1. gallium aluminum nitride (GaAl₂N₃) [Imm2, orthorhombic]: GLLB-SC calculated band gap E_g 5.15 eV; vs lab value: GaAl2N3 (alloy, P63mc): band gap 4.87 eV (film, optical transmittance and reflectance)
2. Ta3W2Mo [Cmmm]: DFT-HSE06 speed of sound (longitudinal, polycrystalline) 4.606 km/s, isotropic aggregate V_S 2.100 km/s, Debye temperature Θ_D from the average sound velocity 275.7 K
3. molybdenum tungsten oxide (MoW₃O₆) [R3, rhombohedral]: vdW-DF2 (remark: doubtful: it includes the strain energy of another functional's geometry) E_f -1.89 eV atom⁻¹
4. strontium orthogermanate (Sr₂GeO₄) [P2₁/m, monoclinic]: DFT-r2SCAN volume 15.7 A^3/atom